Computed values

a learned potential, at 300 K with vibrations, on a structure that the potential relaxed and DFT didn't run on Y-Zn compound Y₂Zn₁₇ [No. 166] finished: volume at room temperature from a machine-learned potential including vibrational effects = 16.08 Å3/atom [lab value: volume 16.07 Å³/atom (diffraction)]
r2SCAN with independent particles and HSE06's gap run on K2Sn2Ge2O7 [P-3m1] finished: independent-particle electronic dielectric constant = 3.60, Abbe number = 16.1, difference in optical absorption threshold between polarizations = 0.09 eV, abs. coeff. (589 nm) = 0.00 per μm
r2SCAN+rVV10 run on α-Ga₂O₃ [No. 167] finished: static εr = 13.8 [lab value: Ga2O3 (alpha, corundum, R-3c): static permittivity 18.01 (film, along c, 300 K, infrared ellipsometry with LST relation)]
a calculation of effective masses (r2SCAN on HSE06+D3's structure, without spin-orbit coupling) run on SnAsI [No. 160] finished: average effective mass of holes = 0.62 m0, electron density-of-states effective mass = 0.56 m0, lightest principal electron mass = 0.20 m0, electron effective mass in the heaviest direction = 0.31 m0, splitting between the lowest and next conduction bands at the conduction band minimum = 1.39 eV, hole DOS mass = 1.77 m0
r²SCAN run on Ca2Pd3PtAs3 [Imm2] finished: V/N = 19.7 Å3/atom
HSE06 run on Ca₅Sb₃H [No. 62] finished: calculated band gap = 1.73 eV
r2SCAN+rVV10 run on lithium silver radium fluoride (LiAgRa₂F₆) [No. 225] finished: lowest zone-center optical phonon frequency = -100 cm-1, highest optical phonon frequency for q → 0 including the nonanalytic term = 510 cm-1
PBEsol run on Li-Zr-Ga-Al compound LiZr₂GaAl₄ [No. 123] finished: calculated band gap = 0.00 eV
r2SCAN+rVV10 run on Rb2GeIBr3 [Cm] finished: calculated minimum direct band gap = 1.34 eV
a learned potential, quasi-harmonic to first order, on a structure that the potential relaxed and DFT didn't run on Zr-Co-Bi compound Zr₅CoBi₃ [No. 193] finished: MLIP-predicted CLTE at room temperature, averaged over the three axes = 10.6 10⁻⁶/K, linear thermal expansivity α averaged over 300–1000 K with a machine-learned force field = 10.9 10⁻⁶/K, Grüneisen γ (300 K, ML potential) = 1.92, (∂P/∂T)_V at room temperature from a machine-learned interatomic potential = 3.59 MPa/K, linear thermal expansion coefficient along the a axis at room temperature from a machine-learning potential = 9.4 10⁻⁶/K, αb (300 K, MLIP) = 9.4 10⁻⁶/K
HSE06 run on potassium silver beryllium fluoride (KAgBeF₄) [No. 82] finished: calculated minimum direct band gap = 5.10 eV
r²SCAN run on lithium lutetium oxide (LiLuO₂) [No. 141] (remark: without LO-TO splitting) finished: highest phonon wavenumber at q = 0 (without LO–TO splitting) = 525 cm-1
r²SCAN run on sodium thallium oxide (NaTlO₂) [No. 166] finished: effective hole mass mh* along the direction of largest mass = 8.34 m0, splitting between the top two valence bands at the VBM = 0.00 eV, smallest splitting between the lowest and next conduction bands near the conduction band minimum = 4.69 eV, minimum energy spacing between the highest and second-highest valence bands near the band edge = 0.00 eV
an independent-particle absorption spectrum (r2SCAN, shifted to HSE06's gap) run on cubic GeTe finished: photon energy at which the absorption coefficient reaches 1 μm⁻¹ = 0.50 eV, independent-particle electronic dielectric constant = 65.72, difference in optical absorption threshold between polarizations = 0.00 eV, calculated blueshift of the optical absorption onset from the electronic band gap = 0.00 eV [lab value: GeTe (R3m): electronic permittivity 35 (2e+20 carriers per cm³)]
r²SCAN run on gold rhodium oxide (AuRhO₂) [No. 194] finished: formation energy = -0.66 eV per atom
r²SCAN run on Y₂AsS [No. 166] finished: V/N = 22.9 Å3/atom
r2SCAN+rVV10 run on In₂ZrS₄Cl₂ [No. 12] finished: average electron effective mass = 1.66 m0
a fit to the RPA's screening (on r2SCAN's bands) run on AgGaSiTe₄ [No. 82] finished: reciprocal screening length = 1.16 Å⁻¹
r²SCAN run on calcium aluminum hydride (CaAl₂H₂) [No. 191] finished: total magnetic moment per atom = 0.00 μB/atom
r2SCAN+D4 run on NeP2 [P63/mmc] finished: formation energy = 0.04 eV per atom
r²SCAN run on lithium hydride (Li₂H) [No. 166] finished: lowest plasma energy ħω_p over all polarisations = 4.02 eV, solar absorptance αs (flat surface) = 29 %, plasmonic quality factor −ε1/ε2 at 633 nm = 7.01, reflectance R at λ = 633 nm = 62 %, light transmittance τv of a layer of thickness 10 nm under daylight illumination = 97 %
r2SCAN+rVV10 run on ThSiI [No. 164] finished: solar absorptance αs (flat surface) = 53 %, plasmonic quality factor −ε1/ε2 at 633 nm = 0.00, reflectance R at λ = 633 nm = 37 %
r²SCAN run on yttrium indium telluride (Y₂InTe₆) [No. 139] finished: width of the energy window where the principal components of Re ε differ in sign = 1.68 eV, C* = 18, CIE 1976 lightness (L*) = 66, a* (redness/greenness) = 18, CIELAB b* = -1, lowest plasma energy ħω_p over all polarisations = 0.25 eV
r²SCAN run on cobalt aluminum oxide (CoAlO₃) [No. 148] finished: formation energy = -2.27 eV per atom